Compound & Symmetry & System & Method & Remark & Calculated band gap [eV] & measured \\
\hline
Sr₂CaPbS₄ & P2/m, No. 10 & - & DD-r2SCANH & - & 3.7 & - \\
MgZnO₂ & P4̄m2, No. 115 & - & HSE06 & - & 3.4 & Mg0.5Zn0.5O (alloy): band gap 4.5 eV (film) \\
bismuth oxyselenide (Bi₂O₂Se) & I4/mmm, No. 139 & at 10 GPa & HSE06 & - & 1.2 & - \\
InAlPSb & Pmc2₁, No. 26 & - & HSE06 & - & 1.1 & - \\
Mg₄RhNi & P4/mmm, No. 123 & - & HSE06 & - & 0.0 & - \\
K₂PbSe₂O₈ & R3̄m, No. 166 & (112̄0) in-plane biaxial strain of -1.6% & HSE06 & - & 5.3 & - \\
HfZrSnTe₆ & P3m1, No. 156 & - & HSE12+SOC & - & 0.0 & - \\
CrGeF6 & R-3 & - & HSE06 & - & 1.5 & - \\
KCsMg₂P₂ & P4mm, No. 99 & - & r2SCAN & - & 1.9 & - \\
lead(II) sulfide (PbS) & R3m, No. 160 & - & HISS & - & 2.2 & PbS (NaCl type, Fm-3m): band gap 0.42 eV \\
tetragonal scheelite BVO & - & - & HSE06 & - & 3.3 & - \\
TaNb₂Hg₆In₃ & Cmmm, No. 65 & - & PBEsol & - & 0.0 & - \\
ScAlN2 & R-3m & - & HSEsol & - & 1.5 & - \\
ZrNb3O6 & R-3 & - & DSH & - & 2.3 & - \\
Rb₂LiIrI₆ & P3̄m1, No. 164 & - & MS2 & - & 1.9 & - \\
Cs₂K₂Mg₄SbP₃ & I4mm, No. 107 & at the lattice parameters of Cs₂K₂Mg₄SbAs₃ & MS2 & - & 1.6 & - \\
MgWPd₆ & P4/mmm, No. 123 & - & PBEsol & - & 0.0 & - \\
Y₆InBiC₂ & Fm3̄m, No. 225 & - & HSE06 & - & 0.0 & - \\
GeSi3 & Cmcm & -1.5% biaxial strain in the (001) plane & evGW@r2SCAN & - & 0.9 & - \\
BaSr₂NiS₄ & C2/c, No. 15 & - & HSE06 & not the ground state & 1.9 & - \\
MgZnSnO4 & Imma & - & HSE06 & - & 3.9 & - \\
AgSbSe₂S & Cmc2₁, No. 36 & - & r2SCAN+D4+SOC & - & 0.0 & - \\
InGa₂AlSb₂As₂ & Cm, No. 8 & - & mBEEF & doubtful: the cell isn't fully relaxed & 0.5 & - \\
Cu4TiSe4 & I-42m & - & r2SCAN & - & 1.4 & Cu4TiSe4 (cubic, sulvanite-related 2x2x2 superstructure, F-43c): band gap 1.15 eV (film, spectroscopic ellipsometry) \\
Sc₂IrZn & Fm3̄m, No. 225 & - & PBEsol & - & 0.0 & - \\
CsPbO₆I & P312, No. 149 & at 5 GPa & revPBE0 & - & 4.1 & - \\
cristobalite-type AlPO4 & I-4 & +2.25% uniaxial strain along [100] & HSE06 & - & 7.4 & unstrained AlPO4 (phase not stated): optical gap 8.1 eV \\
platinum(II) sulfate (PtSO₄) & I4̄, No. 82 & - & B1WC & - & 3.2 & - \\
ZnV2O6 & Amm2 & at 2 GPa & HSE06 & - & 3.3 & ZnV2O6 (C2/m) at ambient pressure: band gap 2.09 eV (powder, diffuse reflectance) \\
NbW₂ & C2/m, No. 12 & - & vdW-DF3-opt1 & - & 0.0 & - \\
Mg4SSe2Te & P-4m2 & +1.6% uniaxial strain along [110] & r2SCAN+rVV10 & - & 2.5 & - \\
Ni2GeO4 & Fd-3m & - & MS-B86bl & - & 1.7 & - \\